Computed values

- MnAlSbS (R3m, no. 160): LDA (remark: not the ground state) magnetization M 1.2 Bohr magnetons per atom
- hexagonal Laves phase Mn2Co3Ge (P63/mmc), -1% biaxial strain in the (11-20) plane: r²SCAN magnetization M 2.1 Bohr magnetons per atom
- RbVBr3 (P63/mmc), +1.5% uniaxial strain along [1-100], other dimensions held: LDA magnetization M 0.6 Bohr magnetons per atom
- VAlO₃ (P6₃/mmc, no. 194): LDA magnetization M 0.4 Bohr magnetons per atom
- Gd₂Ag₂In (P4/mbm, no. 127), using the Gd₂Ni₂In cell parameters: r²SCAN magnetization M 3.0 Bohr magnetons per atom
- Mn3Ge (P63/mmc): LDA magnetization M 0.9 Bohr magnetons per atom [observed: Mn3Ge (D0_22, I4/mmm): saturation moment per atom 0.23 μB (298 K, composition Mn3.4Ge)]
- Gd3SbO3 (C2/m), at 5 GPa: r²SCAN (remark: not the ground state) magnetization M 3.0 Bohr magnetons per atom
- Co₂Pt (Cmcm, no. 63): HSE magnetization M 1.5 Bohr magnetons per atom
- fct CoPt, -2.25% (001) biaxial strain: HSE03 (remark: doubtful: the run may have ended in a false, metastable or unconverged electronic or spin state) magnetization M 1.3 Bohr magnetons per atom [observed: unstrained CoPt (P4/mmm): net moment 1.2 μB/atom]
- RuNi₅Cu₂ (P6̄m2, no. 187), under 2.5 GPa: r²SCAN magnetization M 0.6 Bohr magnetons per atom
- TaCrSi₃C₅ (P3m1, no. 156): r²SCAN magnetization M 0.2 Bohr magnetons per atom
- CrPt₅ (Pm, no. 6), using the CrAu₅ cell parameters: GGA-PBEsol magnetization M 0.0 Bohr magnetons per atom
- NiCoPd₃Al (P6̄m2, no. 187), using the NiAuPd₃Al cell parameters: r²SCAN magnetization M 0.5 Bohr magnetons per atom
- RbErS₂ (R3̄m, no. 166), +2% uniaxial deformation along [11̄00]: GGA-PBEsol magnetization M 0.8 Bohr magnetons per atom
- BaGd₂Se₃ (P3̄m1, no. 164), using the BaLa₂Se₃ cell parameters: GGA-PBEsol magnetization M 2.3 Bohr magnetons per atom
- chromium trioxide (CrO₃) (Pm3̄m, no. 221): LDA+SOC (remark: not the ground state) magnetization M 0.0 Bohr magnetons per atom